crystal	space group	theory	result	experiment
cubic SrCl<sub>2</sub>	-	r²SCANh	unit-cell edge length a 6.995 angstrom	a = 6.974 Å (295 K)
antifluorite Li<sub>2</sub>Te	-	rev-vdW-DF2	unit-cell edge length a 6.490 angstrom	a = 6.5 Å (fluorite, X-ray diffraction)
AlB2-type MnB<sub>2</sub>	-	PBE0	unit-cell edge length a 3.029 angstrom; unit-cell parameter c 3.120 angstrom	a = 3.009, c = 3.037 Å (hexagonal)
LiN<sub>3</sub>	C2/m	r²SCAN0	unit-cell edge length a 5.512 angstrom; cell parameter along the b axis 3.292 angstrom; unit-cell parameter c 4.808 angstrom; beta 104.86 degrees	a = 5.627, b = 3.319, c = 4.979 Å (on the paper's own axes)
hydroxyl topaz (Al<sub>2</sub>SiO<sub>4</sub>(OH)<sub>2</sub>)	Pnma	r²SCAN0	unit-cell edge length a 8.902 angstrom; cell parameter along the b axis 8.471 angstrom; unit-cell parameter c 4.643 angstrom	-
CsAg<sub>5</sub>Te<sub>3</sub>	P4<sub>2</sub>/mnm	PBE	unit-cell edge length a 14.888 angstrom; unit-cell parameter c 4.644 angstrom	a = 14.67, c = 4.6 Å
Mn3B4	Immm	r²SCAN	unit-cell edge length a 2.943 angstrom; cell parameter along the b axis 3.004 angstrom; unit-cell parameter c 12.876 angstrom	a = 2.96, b = 3.032, c = 12.86 Å (diffraction, on the paper's own axes)
alpha-Mn<sub>3</sub>O<sub>4</sub>	-	BLYP	unit-cell edge length a 5.796 angstrom; unit-cell parameter c 9.785 angstrom	a = 5.762, c = 9.47 Å (hausmannite)